Computed values

Q: What does vdW-DF-cx give for Ta2Nb3C2N3 (space group P-6m2) (on the lattice of Ta2Mo3C2N3)?
A: The theoretical band gap is 0.00 eV.

Task: estimate the HSE06 hybrid DFT result for HfTi2AlB (space group P4/mmm) (on the lattice of HfTi2InB).
Answer: theoretical band gap 0.00 eV

Q: What does N12-SX give for Pb4CdTe5 (space group I4/m)?
A: The theoretical band gap is 0.41 eV.

Task: estimate the optB88-vdW result for CsRbLi2Zn2O4 (space group C222) (-2% uniaxial strain along [001]).
Answer: theoretical band gap 2.51 eV

Task: estimate the HSE06 hybrid DFT result for La3YBi4 (space group Cmmm) (+6.75% shear strain between [100] and [001]).
Answer: theoretical band gap 0.00 eV

Q: What does HSE06 hybrid DFT give for cubic perovskite SrFeO3 (-1.5% biaxial strain in the (110) plane)?
A: The theoretical band gap is 0.00 eV.
Experimentally, SrFeO3 (Pm-3m) has a band gap of 0.0 eV (film, ellipsometry).

Task: estimate the r2SCANh result for ZrPt3S3Se5 (space group Pm).
Answer: theoretical band gap 0.83 eV

Q: What does HSE06 hybrid DFT give for MgP2O6 (space group P-31m) (on the lattice of MgAs2O6)?
A: The theoretical band gap is 5.88 eV.

Task: estimate the DFT-LDA result for CdAs2 (space group I4122).
Answer: theoretical band gap 0.26 eV
Measurements on CdAs2 (I4122) find a band gap of 1.0 eV (approximate value, crystalline).

Q: What does DFT (PBEsol) give for Hf4N (space group Cmmm)?
A: The theoretical band gap is 0.00 eV.

Q: What does DD-PBE0 give for ScAlO3 (space group R32)?
A: The theoretical band gap is 7.24 eV.

Task: estimate the HSEsol result for Zr2V3Ir (space group R-3m).
Answer: theoretical band gap 0.00 eV